Simulation summary

We ran PBE+D2 on the (0001) face of FeCo2 [No. 164] (6.1 Å film) and found that its work function is 5.0 eV.
When a (111) thin film of Co (about 8 Å thick, with Pd for the outermost Co) is calculated with AM05, the work function is 5.1 eV.
We ran GGA-PBE on a neutral Al vacancy (next to 1 In and 3 Se) in a sheet of Al2InGaSe4 (32-atom cell) and found that its work function is 5.7 eV.
When the (010) face of TiAlAs [No. 43] (11.1 Å film) is calculated with GGA-PBE, the work function is 3.8 eV.
When a freestanding sheet of 3R-TaS2 [No. 160] (1 layer) is calculated with PBE+D3(BJ), the work function is 5.9 eV. Measurements on TaS2 (P63/mmc) find a work function of 5.6 eV.
When the (100) surface of WGeSi [Cmmm] (4.7 Å film) is calculated with GGA-PBE, the work function is 4.8 eV.
We ran GGA-PBEsol on the (0001) face of W2Mo5 [No. 166] (19.0 Å film) and found that its work function is 4.1 eV.
When a sheet of BO2N [Pmm2] (3 layers) is calculated with PBE+D4 (remark: doubtful), the work function is 7.6 eV.
We ran GGA-PBE on the (100) face of PtNiSi2 [No. 31] (7.0 Å film) and found that its work function is 4.8 eV.
When the (111) surface of L12 Au3Ni [Pm-3m] (9.2 Å film) is calculated with GGA-PBE, the work function is 5.2 eV.
When a freestanding sheet of NbSnPtSe2S4 is calculated with SCAN (remark: doubtful), the work function is 4.8 eV.
We ran GGA-PBE on the (0001) surface of Lu [P63/mmc] (13.4 Å film) (remark: doubtful: the cell isn't fully relaxed) and found that its work function is 3.2 eV. In the lab, Lu (hcp, P63/mmc) shows a work function of 3.3 eV.
When a freestanding sheet of PbGeSi6C6Sn2 [No. 6] (1 layer) is calculated with r2SCAN+SOC (remark: doubtful), the work function is 3.9 eV.
When the (100) face of ordered Hf1.5Ti0.5NbN3 [No. 12] (13.4 Å film) is calculated with RPBE, the work function is 2.1 eV.
We ran r²SCAN on the (100) face of IrGa3 [No. 136] (9.7 Å film) and found that its work function is 4.8 eV.
We ran GGA-PBEsol on the (10-10) face of Hf2ZrCN2 [No. 164] (11.2 Å film) and found that its work function is 3.8 eV.